Simulation summary

* Cs2HfS3 in Cmcm: r²SCAN+rVV10 calculated density 4.57 g/cm³, energy relative to competing phases -85 meV/atom, atomization energy per atom 4.70 eV/atom
* Th2PbC in R-3m, (10-14) surface: r2SCAN surface energy γ 0.97 J/m2
* Ag3SbSe2S2 in C2, #5: HSE06 calculated minimum direct band gap 1.07 eV
* farringtonite-type Co3(PO4)2 in P21/c: r²SCAN+U volume 12.3 Å³ per atom [expt.: volume = 12.29 Å³/atom (diffraction)]
* Be2PN3 in Cmc2_1, #36: HSE06 calculated band gap 6.33 eV
* alpha-Y2Si2O7 in P-1, (010) surface: r2SCAN surface energy γ 0.90 J/m2
* BaCuInF7 in C2/c, #15: r2SCAN ω_max(Γ) without LO-TO splitting 519 1/cm, strongest IR peak intensity normalized to the sum of all IR intensities 10 %, integrated molar absorption coefficient of the strongest IR line 212 km/mol per formula unit, total integrated infrared absorption intensity per unit volume 14.48 km/mol per Å³
* Heusler Co2VSi: r²SCAN+DMFT at 600 K with a fixed double counting, paramagnetic, from the conductivity under 0.5 eV DMFT plasma frequency from the optical conductivity below 0.5 eV 3.75 eV
* FeSb3O7 in C222_1, #20: r2SCAN attenuation length at a wavelength of 30.4 nm from time-dependent DFT 19.2 nm, attenuation length at a wavelength of 58.4 nm from time-dependent DFT 8.8 nm, TD-DFT reflectivity R at λ = 30.4 nm 0.63 %, TD-DFT reflectivity R at λ = 58.4 nm 11.6 %
* MgRh2Sn in Fm-3m, #225: r2SCAN volume 15.5 Å³ per atom
* NbRu5 in Cmmm, #65: r²SCAN, intrinsic part, bands filled at 300 K unconventional spin Hall conductivity (r²SCAN, spin polarisation along the spin flow) 157 ħ/e S/cm, spin Hall conductivity (r2SCAN) 189 ħ/e S/cm
* Sc4As3S in Cmmm, #65: r2SCAN electrical resistivity due to phonon scattering at 300 K along the least resistive direction 16.15 μΩ-cm
* NdPd4As2 in P4_2/mnm, #136: r2SCAN calculated density 9.76 g/cm³, energy relative to competing phases -15 meV/atom, density of states at the Fermi energy 0.51 per eV per atom
* SnP2Se6 in R3, #146, carriers: holes: HSE06 without spin-orbit coupling, averaged at 300 K, over all directions average hole effective mass (HSE06, no SOC) 0.90 m₀
* Ni3AlO6 in P-3m1: r²SCAN, with independent particles extinction coefficient k of the film at 365 nm 1.17, thin-film refractive index (n) at λ = 365 nm 2.19
* MgBeSn2P4 in I-4, #82: HSE06 electron Fermi-surface complexity factor calculated with the HSE06 hybrid functional 2.2, m_e* (HSE06, lightest direction) 0.24 m₀, effective mass m* of electrons along the axis of largest mass from the HSE06 hybrid functional 0.51 m₀, min[E_CB2(k) − E_CB1(k)] for k near the CBM (HSE06) 0.04 eV, assured electron complexity factor (HSE06) 1.4, assured electron DOS mass m_de calculated with the HSE06 hybrid functional 0.46 m₀
* Th2Cu5Al5 in Pmmm: the Boltzmann equation for a metal (r²SCAN, scaled by Ziman's formula, with PBEsol's spin-orbit correction) phonon-limited resistivity at 77 K from the Ziman formula (r2SCAN, including any spin-orbit correction) 3.86 μΩ-cm
* (1 0 -2) TlTeS surface in P2_1, #4: r²SCAN+rVV10 surface energy γ 0.22 J/m2
* (1 0 0) Ti3AlN surface in Pm-3m, #221: PBEsol surface energy γ 1.91 J/m2
* V8N in P4_2/mnm, #136: linear response in r²SCAN electron-phonon mass enhancement parameter λ 0.63
* Gd2W4O15 in P2_1/c, #14: r²SCAN+U wavenumber of the softest optical phonon 41 1/cm
* Nb5Al2C3 in R-3m, #166: r2SCAN modulus of rigidity (G) 135 GPa, Young's modulus E 330 GPa
* (0001) CaIr2O6 surface in P-31m, #162: r2SCAN (remark: may be polar) surface energy γ 0.93 J/m2
* VPd6Al in P4/mmm, gap: HSE06, wavelength: 365, period: 100, width: 30, height: 150: Meep, on PBEsol extinction ratio of the wire-grid polariser at a wavelength of 365 nm 28.5 dB, optical transmission through the wire-grid polarizer (WGP) at 365 nm 71 %
* HgGeTeO6 in P312: r2SCAN max. principal κ_L (300 K, BTE, r2SCAN) 7.69 W/m-K, κ_L(isotopically pure)/κ_L(natural) − 1 (r2SCAN, 300 K) 1.53 %
* fluorite-type nickel disilicide: r2SCAN calculated density 4.89 g/cm³, energy relative to competing phases -30 meV/atom, atomization energy per atom 5.01 eV/atom, density of states at the Fermi energy 0.27 per eV per atom [expt.: density = 4.83 g/cm³]
* BiTe2Se6 in C2/m: Eliashberg theory (on r²SCAN's linear response, with PBEsol's spin-orbit correction) electronic heat capacity coefficient calculated with r2SCAN, after any correction for spin-orbit interaction 23.29 mJ/(mol K²), T_c (anisotropic Eliashberg, r2SCAN, any SOC correction included) 2.8 K, electron-phonon mass enhancement parameter λ 0.76, isotropic Migdal–Eliashberg critical temperature 2.4 K, London magnetic penetration depth of the defect-free crystal (r2SCAN plus any SOC correction) 116 nm, clean-limit coherence length (r2SCAN, with any SOC correction) 95 nm
* BiTiRuO6 in P312, #149, temperature: 300: PBEsol (remark: without scattering by spins) κ_L in the highest-conductivity direction (BTE, PBEsol, 300 K) 3.53 W/m-K, κ_l,avg (300 K, isotopically pure, BTE, PBEsol) 3.27 W/m-K, phonon thermal conductivity in the a direction at 300 K from the BTE with PBEsol force constants 3.53 W/m-K, κ_ph,b (300 K, PBEsol BTE) 3.53 W/m-K, c-axis lattice thermal conductivity at 300 K (BTE, PBEsol) 2.73 W/m-K
* Ni5GeO4(BO3)2 in Pmc21: r²SCAN+U formation energy from the elements -1.73 eV/atom
* In2Te2S in Cc, #9, wavelength: 405, thickness: 500, diameter: 20, bias: 1.2, gap: G0W0, bands: semilocal: AMSET (on r²SCAN's bands) electron drift mobility in the photodiode 151.6 cm²/Vs, hole drift mobility in the photodiode 25.1 cm²/Vs
* In3Se4 in Fd-3m, #227: r²SCAN+rVV10 net spin moment 0.00 μB per atom
* orthorhombic Y2TiO5: HSE06, on the structure from r²SCAN+rVV10, of the electrons alone, at long wavelengths birefringence Δn calculated with HSE06 0.026, refractive index from the HSE06 hybrid functional 1.962